Computed values

crystal, space group, case, observed, method, remark, result
rutile zinc(II) fluoride, No. 136, uniaxially strained by +0.8% along [100], -, PBEsol, doubtful, hole mass (harmonic mean over directions) 3.023 m_e
trigonal titanium disulphide (TiS2), No. 164, (0001) plane strained biaxially by -2.4%, unstrained TiS2 (P-3m1): volume = 19.14 Å³/atom (diffraction), r2SCAN+rVV10, -, volume 18.5 Å³/atom
trigonal EuMg2Bi2, No. 164, -, "volume = 30.90 Å³/atom (173 K, diffraction)", PBEsol, -, volume 30.1 Å³/atom
TiNbO4, I-4m2, -, -, r2SCAN, -, volume 12.4 Å³/atom
CuNi4GaSe8, F-43m, "+1.5% biaxial strain in the (110) plane, other dimensions held", -, PBEsol, -, mean distance to the nearest neighbour 2.413 Å; shortest distance from Cu to its first shell of neighbours 2.416 Å; longest distance from Cu to its first shell of neighbours 2.423 Å
Bi2Te2S, -, "sheet, +3.6% uniaxial strain along a shortest lattice vector", -, RPBE+D3, -, "hole mass (harmonic mean over directions) 0.263 m_e; energy relative to the unstrained cell 7.478 meV/atom; uniaxial stress, positive in tension 2.061 N/m"
rhombohedral V2CoNiSi8, No. 160, (0001) plane strained biaxially by +2%, -, r2SCAN, -, density of states within about 0.4 eV of the Fermi level 0.441 states/eV per atom
MnCoGa2, Fm-3m, -, -, LDA, -, energy of formation -0.17 eV/atom
tin(II) oxide (SnO), -, "atomically thin sheet, uniaxial strain εyy = +1%, y in-plane and ⊥ shortest lattice vector", -, HSE06@PBE, -, computed smallest direct gap 3.574 eV
orthorhombic AuPb4, No. 68, -, -, r2SCAN, -, volume 29.1 Å³/atom
trigonal ordered PtSe1.25Te0.75, No. 156, -, -, r2SCAN, doubtful: it includes the strain energy of another functional's geometry, energy of formation -0.39 eV/atom
CsCl-type cobalt monosilicide, -, -, -, PBE, -, net moment 0.29 μB/atom
purple plague (gold dialuminide), No. 225, -, formation enthalpy = -30.2 kcal/mol (298 K), PBEsol+D3(BJ), -, energy of formation -0.41 eV/atom
hexagonal cobalt monoselenide (CoSe), No. 194, -, -, PBEsol, -, density of states within about 0.2 eV of the Fermi level 0.921 states/eV per atom; mean Fermi velocity 3.239 10⁵ m/s
orthorhombic Hf3SiO8, No. 65, -, -, HSE06, -, computed band gap 4.45 eV
orthorhombic MgCuF4, No. 65, -, -, PBEsol, -, density 4.094 g/cm³; mean distance to the nearest neighbour 1.978 Å; lattice constant a 6.470 Å; lattice constant b 6.548 Å; lattice constant c 3.137 Å; mean distance from the Cu site to its 6 nearest neighbours 2.015 Å